Formula & Symmetry & Case & measured & Theory & Compression modulus [GPa] \\
\hline
Te & No. 221 & - & Te (P3121): bulk modulus 23 GPa (298 K) & DFT-LDA & 59 \\
Ag$_{2}$Ni & No. 139 & - & - & EAM (force field) & 114 \\
ordered Cs$_{0.5}$K$_{0.5}$Cl & No. 166 & external pressure of 2 GPa & - & DFT (PBEsol) & 26 \\
SiC & P-6m2 & - & SiC (zinc-blende (B3, 3C), F-43m): bulk modulus 221 GPa (powder, 300 K, in situ synchrotron XRD) & PET-OMAD-S (machine-learned potential) & 191 \\
MnMg$_{6}$O$_{8}$ & No. 225 & - & - & MACE-MPA-0 (machine-learned potential) & 135 \\
NiRu$_{2}$ & No. 164 & - & - & DFT (PBE) & 257 \\
Ni4PdCuSn2 & R-3m & - & - & MACE-MPA-0 (machine-learned potential) & 153 \\
B3 AlSb & - & - & bulk modulus 59 GPa (polycrystal, 298 K) & PET-MAD-S 1.6 (machine-learned potential) & 51 \\
Bi$_{2}$Te$_{3}$ & No. 166 & - & bulk modulus 37.4 GPa (at room temperature) & revPBE+D3(BJ) & 41 \\
Ga$_{6}$PAs$_{5}$ & No. 156 & - & - & PET-OMat-S (machine-learned potential) & 62 \\
Bi$_{2}$SbS$_{3}$ & No. 156 & - & - & DFT-LDA & 49 \\
ordered In$_{0.5}$Al$_{0.5}$As$_{0.5}$Sb$_{0.5}$ & No. 25 & constrained to the InAlPSb lattice & - & DFT (PBE) & 64 \\
Ag$_{6}$AuPd & No. 123 & - & - & SevenNet-0 (machine-learned potential) & 101 \\
1T-SnSe$_{2}$ & - & - & - & PBE+D3(BJ) & 34 \\
PdIn & Pm-3m & - & - & DFT (PBEsol) & 137 \\
ZnRu$_{3}$N & No. 221 & - & - & PET-OMat-S (machine-learned potential) & 239 \\